Simulation summary

At the r²SCAN level, the (30-1) surface of ordered CuBSe₀.₅S₁.₅ (C2, monoclinic) shows an E_surf of 0.41 J/m².
According to r²SCAN, the Sr-Pd-Pt compound Sr₂PdPt₂ (Immm, orthorhombic) has a total magnetic moment per atom of 0.00 μ_B/atom.
At the HISS level, ilmenite-type MgSnO3 (R-3) shows a calculated E_g (HISS) of 5.55 eV and a calculated difference between the lowest direct and fundamental band gaps (E_dir − E_g) in HISS of 0.24 eV. When MgSnO3 (phase not stated) is measured, the optical gap is 3.38 eV (film, direct allowed, spray-deposited from 1:1 Mg:Sn solution, annealed at 500 C, Tauc plot).
According to r2SCAN+U, calcium cadmium manganese oxide (Ca₆CdMnO₈) (P4/mmm, tetragonal) has a frequency of the softest optical mode at the Brillouin-zone center of -23 cm-1 and a frequency of the highest optical mode at q = 0 neglecting LO–TO splitting of 489 cm-1.
According to r²SCAN, cubic gallium monoarsenide (temperature: 300) has a largest eigenvalue of κ_lat (r2SCAN, phonon BTE, T = 300 K) of 44.30 W/m-K, a lattice contribution to the thermal conductivity at room temperature (directional average, single isotope per element, r2SCAN + BTE) of 45.34 W/m-K, a 4ph scattering rate Γ_4ph normalised by the total rate for heat-carrying modes at room temperature (BTE with r2SCAN force constants) of 10.3 %, a κ-weighted median phonon MFP (r2SCAN, BTE, 300 K) of 180.2 nm, a κ_lat along the a axis at room temperature from the phonon Boltzmann equation in r2SCAN of 44.30 W/m-K and a b-axis lattice thermal conductivity at room temperature from the Boltzmann transport equation with r2SCAN of 44.30 W/m-K. In the lab, it shows a thermal conductivity of 0.46 W/(cm K), or 46 W/(m K) (300 K).
According to r²SCAN, samarium silver selenide (SmAgSe₂) (P-42₁m, tetragonal) (remark: 4f moments left out) has a total magnetic moment per atom of 0.00 μ_B/atom.
According to LDA, the Sc-Zr-Ag compound Sc₂ZrAg (Fm-3m, cubic) has a formation energy of 0.07 eV per atom.
According to HSE06+D3, cinnabar-type mercury(II) selenide has a calculated electronic band gap of 1.26 eV. In the lab, HgSe (F-43m) shows a band gap of 0.0 eV (zero-gap material).
According to r2SCAN+rVV10, thallium tin selenide (TlSn₂Se₃) (Immm, orthorhombic) has a shear modulus G of 17 GPa and an E of 47 GPa.
At the Boltzmann equation in the hybrid HSE06 level, Ga4Al2O9 (P-3c1) shows a relative coherence contribution to the lattice thermal conductivity at room temperature (HSE06) of 6.44 %, a ratio of maximum to minimum directional lattice thermal conductivity at room temperature from the Boltzmann transport equation with HSE06 of 1.32, a lattice thermal conductivity along the least conductive direction at room temperature (BTE, HSE06) of 10.90 W/m-K, a mode-averaged phonon linewidth normalized by frequency at room temperature with the HSE06 hybrid functional of 1.6 % and an average lattice thermal conductivity at room temperature from the Boltzmann transport equation (HSE06) of 12.04 W/m-K.
At the r²SCAN level, CaMg2N2 (P-3m1) shows a largest eigenvalue of κ_lat (r2SCAN, phonon BTE, T = 300 K) of 16.29 W/m-K.
According to G0W0@r2SCAN, Rb2HgAsBr6 (Fm-3m) has a G0W0/r2SCAN relative band narrowing at E_F of -4 %, a G0W0 occupied bandwidth (r2SCAN starting point) of 7.45 eV and a Fermi-level renormalisation factor Z from single-shot GW on r²SCAN of 0.684.
According to HSE06, gadolinium scandium oxide (Gd₃Sc₅O₁₂) (Ia-3d, cubic) has a calculated electronic band gap of 5.54 eV.
At the HSE06 level, potassium tetratitanate (C2/m, monoclinic) shows a calculated electronic band gap of 4.81 eV. Measurements on it find a band gap of 3.54 eV (optical absorption edge).
According to Meep, on r2SCAN, alpha-trititanium pentaoxide has a dense-line contrast of the mask of 100 % and a mask ΔBF between two pitches of 11.5 nm.
According to HSE06, PbSc2Se4 (Pnma) has a calculated electronic band gap of 1.98 eV.
According to r2SCAN+rVV10, Ba(N3)2 (P21/m) has a volume per atom of 15.9 Å^3/atom.
According to Boltzmann equation in r2SCAN+rVV10, ordered MoSe₀.₅S₁.₅ (P3m1, trigonal) has a relative coherence contribution to the lattice thermal conductivity at room temperature (BTE, r2SCAN) of 0.07 %, a max/min LTC anisotropy at room temperature (DFT-r2SCAN + BTE) of 45.94, a minimum over directions of the lattice thermal conductivity (LTC) at room temperature using r²SCAN with a dispersion correction of 1.78 W/m-K, a mode-averaged phonon linewidth normalized by frequency at room temperature in r2SCAN with van der Waals corrections of 0.2 % and an orientation-averaged phonon thermal conductivity at room temperature from r²SCAN Boltzmann transport calculations of 55.11 W/m-K.
At the r²SCAN level, ordered Mg₀.₄Cd₀.₂Zn₀.₄Te (C2, monoclinic) shows an optical dielectric constant of 6.44.
At the r²SCAN level, the (001) surface of chromium(III) vanadate-III shows an E_surf of 1.10 J/m².
According to HSE06 with spin-orbit coupling where it matters, averaged at 300 K, over all directions, In₂TeS₂ (I4₁md, tetragonal) has an avg. m_h* at the HSE06 level of 2.01 m_0.
At the r2SCAN+rVV10 level, CdSbSe₂Cl (C2/m, monoclinic) shows a bulk modulus K of 34 GPa.
At the r²SCAN level, Mg3ScO4 (Cmmm) shows a total magnetic moment per atom of 0.00 μ_B/atom.
At the r²SCAN level, the Ba-Mg-Cd compound BaMg₉Cd₂ (I4₁/amd, tetragonal) shows a phonon-limited resistivity at room temperature along the most conductive direction (r2SCAN, with any spin-orbit correction) of 27.35 μΩ·cm.